crystal, space group, system, measured, theory, V/N [Å3/atom]
rock salt cadmium(II) selenide, -, under biaxial strain of -2.4% in the (110) plane, unstrained CdSe (P63mc): volume = 28.05 Å³/atom (diffraction), AM05, 21.9
AlLiSe4Si, No. 82, -, -, GGA-PBEsol, 23.5
WRuNi2, I4/mmm, -, -, LAK, 13.0
CaMo2O4, I41/amd, -, -, BEEF-vdW, 12.3
AuCaIn2, No. 63, -, volume = 23.29 Å³/atom (diffraction), HSE, 23.8
O2Sc3Se, No. 71, -, -, GGA-PBEsol, 13.9
C3Nb3Zr, No. 160, at 3 gigapascals, -, HSE, 12.6
CdI2-type silicon(IV) sulfide, -, "ε_[11-20] = +1%, uniaxial", unstrained SiS2 (I-42d): volume = 21.34 Å³/atom (diffraction), rVV10, 18.8